hafnium tin carbide MAX phase
functional: PBEsol, Reuss's bound at 300 K
Reuss bulk modulus at 300 K by PBEsol: 143.8 GPa
observed: bulk modulus 169 GPa (MAX phase)

Nd2Zr2O7 (Fd-3m)
functional: PBEsol, Reuss's bound at 300 K
Reuss bulk modulus at 300 K by PBEsol: 165.3 GPa
observed: bulk modulus 145 GPa (powder, high-pressure X-ray diffraction)